How well do first-principles methods describe LiLaTiO4 (P4/nmm)?

Volume. Calculations give 12.26 Å³/atom with r2SCAN, 12.14 Å³/atom with r2SCAN+rVV10, 12.09 Å³/atom with PBEsol, 12.51 Å³/atom with PBE, 12.23 Å³/atom with PET-MAD-S 1.6 (machine-learned potential), 12.15 Å³/atom with PBE+D3(BJ), 12.24 Å³/atom with the RPA on the volume (on PBEsol's orbitals), 12.18 Å³/atom with HSE06 and 12.04 Å³/atom with N12. Measurements give 12.28 Å³/atom (diffraction).

Lattice constant a. Calculations give 3.766 Å with PBE and 3.734 Å with HSE06. Measurements give 3.772 Å (Ruddlesden-Popper type).

Lattice constant c. Calculations give 12.23 Å with HSE06 and 12.34 Å with PBE. Experiment gives 12.083 Å (diffraction) and 12.083 Å (Ruddlesden-Popper type).